Computed values

Formula  Space group  System  experiment  Theory  Remark  Result
trigonal Ga3Al3AsSb5  P3m1  -  -  LDA  -  V/N 27 Å³ per atom
Cs2SnPbCl6  P4/mmm  -  -  LDA  -  electron effective mass 0.14 mₑ
trigonal ordered MoS1.25Se0.75  P3m1  +1.2% equibiaxial strain in (0001)  -  PBE+D3(BJ)  -  V/N 19 Å³ per atom
AlNO4  P3121  +3% shear strain between [0001] and [1-100]  -  PBE0@PBE  -  theoretical minimum direct band gap 8.748 eV
La2MoFePb2  P-4m2  -  -  SevenNet-0 (machine-learned potential)  without LO-TO splitting  top zone-centre optical mode 148 cm^-1
Mg2AuAg  Fm-3m  +1.5% biaxial strain in the (111) plane  -  revPBE  -  mean density of states in a window of roughly ±0.2 eV centred on E_F 0.281 states/eV per atom; Fermi-surface average of v_F 12.62 10⁵ m/s; mean biaxial stress (tension positive) 2.349 GPa
beta-Sn  I41/amd  -  highest zone-centre phonon = 125.1 cm⁻¹ (beta-Sn, body-centred tetragonal, 300 K, Raman scattering)  GFN1-xTB (tight binding)  without LO-TO splitting  top zone-centre optical mode 210 cm^-1
CuPt-ordered InGaAs2  R3m  -  Ga0.5In0.5As (alloy, F-43m): band gap = 0.72 eV (polycrystal, 300 K, direct, n = 5e16 to 2.5e18 cm-3, photoconductivity)  HSE  -  theoretical minimum direct band gap 0.481 eV
orthorhombic SbTaO4  Cmmm  -  -  GGA-PBE  -  formation enthalpy -2.0 eV per atom
zinc-blende Si0.5Ge0.5  -  -  -  GGA-PBEsol  -  Hill shear modulus 56.30 GPa; modulus of elasticity (Hill average) 137.3 GPa; energy relative to the P3m1 phase -1.19 meV per atom
KCo2Zn9  P6/mmm  at 6 GPa  -  LDA  -  mean density of states in a window of roughly ±0.4 eV centred on E_F 0.654 states/eV per atom
R8 Ge  -  -  Ge (Fd-3m): longitudinal speed of sound = 5.18 km/s (293 K), transverse speed of sound = 3.1 km/s (293 K); Ge (cubic, Fd-3m): Debye temperature = 366 K (300 K)  GFN1-xTB (tight binding)  -  polycrystalline longitudinal sound velocity 4.420 km s⁻¹; v_t (polycrystal) 2.513 km s⁻¹; Debye characteristic temperature from elastic data 295.0 K
rhombohedral AlBNAs  R3m  ε_biax = -2.25% in the (0001) plane, all other strains zero  -  GGA-PBEsol  -  ⟨d_NN⟩ 1.770 angstrom; shortest N–neighbor distance in the first coordination shell 1.572 angstrom; longest N bond length in the first coordination shell 1.572 angstrom
orthorhombic ordered Hf0.5Zr0.5O2  Cmmm  -0.8% uniaxial strain parallel to [001]  -  GW (G0W0 from PBE)  -  theoretical VBM–CBM gap 5.2 eV
γ-InSe  -  -3% uniaxial strain parallel to [0001]  -  SevenNet-0+D3(BJ) (machine-learned potential)  -  total energy per atom referenced to zero strain 2.826 meV per atom; uniaxial stress (tension positive) -1.243 GPa
TiTaAl2  C2/m  -1.5% uniaxial strain along [010]  -  r²SCAN  -  V/N 16 Å³ per atom
rock-salt SnSb  Fm-3m  +2% uniaxial strain along [111], other dimensions held  -  GGA-PBE  -  ⟨d_NN⟩ 3.111 angstrom; shortest Sn–neighbor distance in the first coordination shell 3.111 angstrom; longest Sn bond length in the first coordination shell 3.111 angstrom
Au2CuSn3  P63/mmc  -0.75% biaxial strain in the (0001) plane  -  PET-MAD-S 1.6 (machine-learned potential)  -  V/N 21 Å³ per atom
orthorhombic EuNi3Al6  Pmmn  -  -  PBE+U  -  largest local magnetic moment (spin contribution) 6.670 μ_B
BaSnHfTiO6  F-43m  -  -  GGA-PBEsol  -  density 7.329 g cm⁻³; ⟨d_NN⟩ 2.153 angstrom; lattice parameter along the a axis 8.063 angstrom; mean distance between the barium site and the 12 closest atoms 2.851 angstrom
trigonal VSnS3Se  P3m1  -  -  PBE+D3(BJ)  -  magnetic moment 0.2 μB/atom
Zr2Ta3N5  I4/mmm  -  -  AM05  doubtful: it includes the strain energy of another functional's geometry  formation enthalpy -1.5 eV per atom
monoclinic TlVF4  C2/c  -  -  PBE+U  -  lattice parameter along the a axis 13.78 angstrom; b lattice parameter 5.347 angstrom; lattice constant c 5.596 angstrom; β (conventional cell) 106.4 degrees
orthorhombic BPS4  I222  -  -  r2SCAN+D3(BJ)  -  longest P bond length in the first coordination shell 2.038 angstrom